Simulation summary

Compound	Symmetry	System	Method	Volume per atom [Å³ per atom]	measured
ordered In0.4Ga0.2Al0.4P	R3m, no. 160	-	GFN1-xTB (tight binding)	23.3	-
beta-Si3N4	P63/m	+1% uniaxial strain along [0001]	CHGNet 0.3.0+D3(BJ) (machine-learned potential)	10.5	unstrained Si3N4 (P63/m): volume = 10.40 Å³/atom (295 K, diffraction)